time-dependent LDA gives Pt3B [#8] a TDDFT principal electron energy-loss peak position of 31.7 eV.
DFT (r2SCAN) predicts that KLuO2 [#166] has a static k value of 13.4.
DFT (r2SCAN) predicts that La2Al2I [#194] has an intrinsic resistivity at 300 K of 33.0 μΩ cm.
optB86b-vdW gives Ge4H4Se [#6] a cell volume per atom of 19.6 Å3/atom.
DFT-PBEsol gives YRhH4 [#63] a theoretical density of 6.12 g/cm^3 and an electronic DOS g(EF) of 0.24 per eV per atom.
HSE06, on the structure from r2SCAN+rVV10, of the electrons alone, at long wavelengths predicts that KBeBO3 [#176] has an index of refraction calculated with HSE06 of 1.544 and a birefringence at the HSE06 level of 0.101.
DFT (r2SCAN) gives AgSbF6 [#148] a theoretical density of 4.51 g/cm^3, a decomposition energy (negative if stable) of -51 meV per atom and an atomisation energy per atom of 3.56 eV atom⁻¹. When AgSbF6 (KSbF6 type, cubic, Ia-3) is measured, the density is 4.75 g/cm³ (pycnometry).
r2SCAN, of the electrons alone, at long wavelengths predicts that Sb3S4Cl [#12] has a birefringence of 0.578 and a refractive index of 4.006.
optB86b-vdW predicts that LaPtP [#194] has a magnetization M of 0.00 μ_B/atom.
DFT (r2SCAN) gives tetragonal CsTcO4 a magnetization M of 0.00 μ_B/atom.
DFT (r2SCAN) predicts that PtCuSn2 [P-3m1] has a magnetization M of 0.00 μ_B/atom.
r2SCAN+rVV10 gives Li2BaAs2 [#139] a formation energy per atom of -1.04 eV atom⁻¹.
DFT (r2SCAN) predicts that ThZrF8 [P-42m] has a magnetization M of 0.00 μ_B/atom.
DFT (r2SCAN) gives ThFe2 [Fd-3m] a formation energy per atom of 0.12 eV atom⁻¹.
DFT (r2SCAN) gives K2NiF4-type Ba2PbO4 a magnetization M of 0.00 μ_B/atom.
r2SCAN+U predicts that Bi2NiMnO6 [#146] has a maximum on-site magnetic moment of 2.75 μ_B, a magnetisation μ0M of 0.49 T and a ferromagnetic stabilization energy relative to the lowest competing magnetic order of 18 meV per magnetic atom. Experiment gives Bi2NiMnO6 (monoclinic double perovskite, C2) a saturation moment per atom of 0.41 μB (ceramic, 5 K, magnetic hysteresis loop).
DFT (r2SCAN) predicts that RbKAu2 [#166] has a theoretical density of 5.47 g/cm^3 and an atomisation energy per atom of 2.35 eV atom⁻¹.
r2SCAN+rVV10, from the optical spectrum predicts that Sc2SnC [#194] has a free-carrier plasma energy of 4.72 eV.
DFT-PBE gives LiNiSi2 [Cmcm] a formation energy per atom of -0.41 eV atom⁻¹.
r2SCANh predicts that Ti2Os [#164] has a cell volume per atom of 15.2 Å3/atom.
DFT (r2SCAN) gives SrMg2N2 [#164] a POP share of the total hole scattering rate at 300 K (pure crystal) of 88 %, an AMSET electrical conductivity at 300 K for a hole concentration of 10¹⁹ cm⁻³ of 20 S/cm and an AMSET-calculated mobility at 300 K for a hole concentration of 10¹⁹ cm⁻³ of 13 cm² V⁻¹ s⁻¹.
DFT-PBEsol gives SrCaTl [#62] (wavelength: 300, thickness: 10) a colour coordinate b* of 9, a chroma of 10, a flat-surface absorptance averaged over the solar spectrum of 43 %, a T_vis (daylight, 10 nm thick film) of 36 %, a width of the photon-energy interval showing hyperbolic behaviour of 0.00 eV and an absolute reflectance anisotropy between polarizations at 300 nm of 9 points.
a calculation of effective masses (r2SCAN on HSE06's structure, without spin-orbit coupling) gives CuAlAsI [#25] an average hole effective mass of 0.59 m₀, an electron effective mass for density of states calculations of 0.25 m₀, a smallest principal value of the conduction-band effective mass tensor of 0.22 m₀, an electron effective mass in the heaviest direction of 0.37 m₀, an interband spacing to the next-higher band at the electron band edge of 1.94 eV and a hole DOS mass of 1.52 m₀.
hybrid DFT (HSE06) predicts that KLuTe2 [#166] has a theoretical energy gap of 2.00 eV.
DFT (r2SCAN) gives KNaNb2O6 [#146] an ε∞ (r2SCAN) of 4.83. Experiment gives KNaNb2O6 (alloy, Amm2) an electronic permittivity of 4.8 (99% dense, 295 K, oscillator fit to infrared reflectivity and THz spectra).
hybrid DFT (HSE06) gives LiLu2CuTe4 [#11] a theoretical energy gap of 1.34 eV.
r2SCAN with spin-orbit coupling predicts that Nb2IrPtSn2 [R3m] has a r2SCAN mean spin splitting at EF of 61 meV.
DFT (r2SCAN) gives LiCl [#62] a magnetization M of 0.00 μ_B/atom.
hybrid DFT (HSE06) gives Ca5Sb3H [I4/mcm] a theoretical energy gap of 0.89 eV.
hybrid DFT (HSE06) gives SrPb2Cl6 [P31m] a theoretical lowest direct bandgap of 4.11 eV.
r2SCAN with independent particles and r2SCAN's gap, at 589 nm gives KZnSiP2 [#12] (gap: own, wavelength: 589, thickness: 500) a real refractive index (589 nm) of 3.38 and a double refraction for 589 nm light of 0.699.
G₀W₀@r2SCAN predicts that K2O [#62] (start: r²SCAN) has a minimum direct G0W0 band gap (r2SCAN starting point) of 4.54 eV and an energy of the minimum direct gap above Eg in r²SCAN-based G₀W₀ of 0.00 eV.